DFT results

Cr3Si-type PtV3, under biaxial strain of +2.4% in the (001) plane, other dimensions fixed | CHGNet 0.3.0 (machine-learned potential) (remark: without LO-TO splitting) | highest zone-center phonon frequency 196 cm⁻¹
Heusler SnCuRh2 | GGA-PBEsol | volume 14.4 Å³ per atom [expt.: volume = 14.51 Å³/atom (diffraction)]
VNb2B4 (Immm) | PET-OMAD-S (machine-learned potential) | volume 9.8 Å³ per atom
Mn2Ge (P6_3/mmc) | HSE (remark: doubtful; without LO-TO splitting) | highest zone-center phonon frequency 222 cm⁻¹
ordered La3As1.5P0.5 (Cm), +1.5% [100] uniaxial strain, lateral dimensions fixed | AM05 | density of states within about 0.2 eV of the Fermi level 0.881 states/eV per atom
B4P3Sb (P3m1), +0.5% uniaxial deformation along [1-100] | BEEF-vdW | energy relative to the unstrained cell 0.310 meV/atom | uniaxial stress, positive in tension 1.580 GPa
orthorhombic magnesium silicon nitride, +0.8% isotropic strain within the (001) plane | GGA-PBEsol | static dielectric constant 9.0 [expt.: unstrained MgSiN2 (Pna21): static permittivity = 9.5 (powder)]
Pb2Sb2O4IBr (Pm) | HSE | calculated band gap 3.17 eV
Cd3ZnSe4 (Amm2) | DD-RSH-CAM | calculated smallest direct gap 1.986 eV
KLi2F3 (Immm), -0.8% biaxial strain in the (010) plane | PET-MAD-S 1.6 (machine-learned potential) | volume 11.3 Å³ per atom
Nb2Li2Se3S (P3m1), +1.5% uniaxial deformation along [11-20] | r²SCAN (remark: without LO-TO splitting) | highest zone-center phonon frequency 413 cm⁻¹
SnRhTa (F-43m), +1.5% isotropic strain within the (001) plane | PBE0 | calculated band gap 2.18 eV